Mg5Ga3 [#12] by r²SCAN → calculated band gap 0.00 eV
La2Mg3Zn [#194] by r²SCAN → calculated band gap 0.00 eV
Ni3Be2Si3 [#160] by GGA-PBEsol → calculated band gap 0.00 eV
Mg3NiZnSn3 [#8] by r²SCAN → calculated band gap 0.00 eV
Tl2BaSe2 [R-3m] by DD-r2SCANH with spin-orbit coupling → calculated band gap 2.14 eV
CdIn2Se4 [R-3m] by HSE06+D3 → calculated band gap 0.72 eV; vs lab value: CdIn2Se4 (α, P-42m): band gap = 1.55 eV (indirect, photoconductivity)
K5AuO2I2 [Pbam] by DD-r2SCANH with spin-orbit coupling → calculated band gap 4.87 eV
Ba2Sr2Sn3Si [Imm2] by GGA-PBEsol → calculated band gap 0.00 eV
CsC2O2 [C2/m] by HSE → calculated band gap 4.16 eV
Ta2O5 [#141] by DD-r2SCANH with spin-orbit coupling → calculated band gap 4.47 eV; vs lab value: Ta2O5 (Amm2): band gap = 4.0 eV (powder, diffuse reflectance)
CaSb2O4 [C2/m] by HSE → calculated band gap 3.67 eV
SrTiGeO5 [P21/c] by r²SCAN → calculated band gap 3.37 eV
BaTiB2O6 [#31] by HSE → calculated band gap 5.33 eV
BiInSe2 [#123] by HSE → calculated band gap 0.00 eV
NbO2(ClO2) [#4] by HSE → calculated band gap 2.85 eV
Te3O8 [C2] by r2SCAN+rVV10 → calculated band gap 2.29 eV
Ra2LuSbO6 [#225] by an optimally tuned hybrid with spin-orbit coupling → calculated band gap 5.69 eV
LuOI [#129] by HSE → calculated band gap 4.22 eV
Tl2HgSnS4 [I-42m] by HSE → calculated band gap 1.64 eV
Tl2Sb2TeSe3 [#8] by r²SCAN → calculated band gap 0.21 eV
Sr3Al2Ge2 [#71] by r²SCAN → calculated band gap 0.00 eV
Ni2SiP3 [P21] by GGA-PBEsol → calculated band gap 0.00 eV
PtIrSe4 [#10] by optB86b-vdW → calculated band gap 0.00 eV
Pb2TeO5 [#15] by DD-r2SCANH with spin-orbit coupling → calculated band gap 3.81 eV